Simulation summary

Task: estimate the DFT-r2SCAN result for L12 Pt3Hf (Pm-3m, cubic) (-0.75% equibiaxial strain in (001)) (remark: without LO-TO splitting).
Answer: highest-frequency Γ mode without LO–TO splitting 170 cm-1

Task: estimate the PET-OMAD-S (machine-learned potential) result for wolframite-type NbScO4 (P2/c, monoclinic) (remark: without LO-TO splitting).
Answer: highest-frequency Γ mode without LO–TO splitting 794 cm-1

Task: estimate the DFT-HSE06 result for Mn2OSe (I-42d, tetragonal) (remark: not the ground state; without LO-TO splitting).
Answer: highest-frequency Γ mode without LO–TO splitting 437 cm-1

Task: estimate the MACE-MPA-0 (machine-learned potential) result for AlCo2Si2 (P-3m1, trigonal) (remark: without LO-TO splitting).
Answer: highest-frequency Γ mode without LO–TO splitting 394 cm-1

Q: What does DFT-PBEsol give for Ni3Co (R-3m, rhombohedral) (remark: without LO-TO splitting)?
A: The highest-frequency Γ mode without LO–TO splitting is 310 cm-1.

Task: estimate the MACE-MPA-0 (machine-learned potential) result for Ta2MoAu (Fm-3m) (remark: without LO-TO splitting).
Answer: highest-frequency Γ mode without LO–TO splitting 180 cm-1

Q: What does DFT-HSE06 give for CdCuAgSiTe4 (I-4, tetragonal) (ε_biax = +2% in the (110) plane, all other strains zero) (remark: without LO-TO splitting)?
A: The highest-frequency Γ mode without LO–TO splitting is 348 cm-1.

Task: estimate the DFT-PBEsol result for CoMn (Pm-3m) (remark: without LO-TO splitting).
Answer: highest-frequency Γ mode without LO–TO splitting 276 cm-1

Task: estimate the PET-OMat-S (machine-learned potential) result for PtCu (Pm-3m) (remark: without LO-TO splitting).
Answer: highest-frequency Γ mode without LO–TO splitting 202 cm-1

Q: What does DFT-PBEsol give for YLuV2O8 (I-4) (remark: without LO-TO splitting)?
A: The highest-frequency Γ mode without LO–TO splitting is 830 cm-1.

Task: estimate the r2SCAN+D3(BJ) result for HfSe2 (R-3m, rhombohedral) (external pressure of 0.5 GPa) (remark: without LO-TO splitting).
Answer: highest-frequency Γ mode without LO–TO splitting 223 cm-1

Q: What does DFT-r2SCAN give for GaCuBr4 (I-4, tetragonal) (remark: without LO-TO splitting)?
A: The highest-frequency Γ mode without LO–TO splitting is 260 cm-1.

Task: estimate the DFT-HSE06 result for HfCu2Rb2S4 (C222, orthorhombic) (remark: without LO-TO splitting).
Answer: highest-frequency Γ mode without LO–TO splitting 390 cm-1

Q: What does PBEsol+D3 give for AsSeCl (P3m1, trigonal) (remark: without LO-TO splitting)?
A: The highest-frequency Γ mode without LO–TO splitting is 281 cm-1.

Q: What does HSE06+D3 give for Cl3F (Cmc21) (at 8 GPa) (remark: without LO-TO splitting)?
A: The highest-frequency Γ mode without LO–TO splitting is 595 cm-1.

Task: estimate the PET-MAD-S 1.6+D3(BJ) (machine-learned potential) result for MgSe (R3m, rhombohedral) (remark: without LO-TO splitting).
Answer: highest-frequency Γ mode without LO–TO splitting 324 cm-1

Task: estimate the PET-OMat-S (machine-learned potential) result for ThNBr (P4/nmm, tetragonal) (-1% equibiaxial strain in (001)) (remark: doubtful: it relaxed to a cell whose proportions differ from the given one's by over 8%; without LO-TO splitting).
Answer: highest-frequency Γ mode without LO–TO splitting 590 cm-1

Q: What does DFT-HSE06 give for SnSi7 (Cm) (+1.6% biaxial strain in the (001) plane) (remark: without LO-TO splitting)?
A: The highest-frequency Γ mode without LO–TO splitting is 502 cm-1.

Q: What does PET-OMat-S+D3(BJ) (machine-learned potential) give for ZrHfS3Se (Pm, monoclinic) (under uniaxial strain of +2% in the [001] direction) (remark: without LO-TO splitting)?
A: The highest-frequency Γ mode without LO–TO splitting is 316 cm-1.

Q: What does MACE-MPA-0 (machine-learned potential) give for Zn2HgCdS4 (R3m, rhombohedral) (remark: without LO-TO splitting)?
A: The highest-frequency Γ mode without LO–TO splitting is 310 cm-1.

Task: estimate the DFT-r2SCAN result for W2BaS6 (C2/m, monoclinic) (remark: without LO-TO splitting).
Answer: highest-frequency Γ mode without LO–TO splitting 423 cm-1

Q: What does DFT-r2SCAN give for RbLiBr2 (Immm) (at 3 GPa) (remark: without LO-TO splitting)?
A: The highest-frequency Γ mode without LO–TO splitting is 425 cm-1.

Task: estimate the DFT-r2SCAN result for AuIrTi4 (P4/mmm, tetragonal) (using the Ti4IrCu cell parameters) (remark: without LO-TO splitting).
Answer: highest-frequency Γ mode without LO–TO splitting 360 cm-1

Task: estimate the r2SCAN+D3(BJ) result for SbO2 (C2/m, monoclinic) (remark: without LO-TO splitting).
Answer: highest-frequency Γ mode without LO–TO splitting 870 cm-1

Q: What does MACE-MPA-0 (machine-learned potential) give for Rb2FeBr4 (I4/mmm) (remark: not the ground state; without LO-TO splitting)?
A: The highest-frequency Γ mode without LO–TO splitting is 133 cm-1.

Q: What does DFT-PBEsol give for ZrRb2Cl4Br2 (I4/mmm, tetragonal) (using the Rb2TiCl4Br2 cell parameters) (remark: without LO-TO splitting)?
A: The highest-frequency Γ mode without LO–TO splitting is 315 cm-1.

Task: estimate the r2SCAN+D3(BJ) result for SrAs2Sc2O7 (R32) (remark: without LO-TO splitting).
Answer: highest-frequency Γ mode without LO–TO splitting 856 cm-1

Experiment gives unstrained Sc2O3 (Ia-3) a highest zone-centre phonon of 669 cm⁻¹ (powder, Raman).
Task: estimate the DFT-r2SCAN result for Sc2O3 (C2/m, monoclinic) (using the Ga2O3 cell parameters) (remark: doubtful: a control may not isolate what it is meant to, or may not be quite as described; without LO-TO splitting).
Answer: highest-frequency Γ mode without LO–TO splitting 797 cm-1

Experimentally, unstrained SiC (3-layer polytype, F-43m) has a highest zone-centre phonon of 795 cm⁻¹ (Raman).
Task: estimate the DFT-PBEsol result for 27R-SiC (+1.6% equibiaxial strain in (0001)) (remark: without LO-TO splitting).
Answer: highest-frequency Γ mode without LO–TO splitting 925 cm-1

Task: estimate the SevenNet-0 (machine-learned potential) result for Sc3C2 (R-3m, rhombohedral) (using the Sc3N2 cell parameters) (remark: without LO-TO splitting).
Answer: highest-frequency Γ mode without LO–TO splitting 665 cm-1

Task: estimate the DFT-PBEsol result for CoLaPoO6 (P312, trigonal) (+3% equibiaxial strain in (0001)) (remark: without LO-TO splitting).
Answer: highest-frequency Γ mode without LO–TO splitting 627 cm-1

Q: What does DFT-PBEsol give for Hg3CdS4 (R3m, rhombohedral) (external pressure of 0.5 GPa) (remark: without LO-TO splitting)?
A: The highest-frequency Γ mode without LO–TO splitting is 292 cm-1.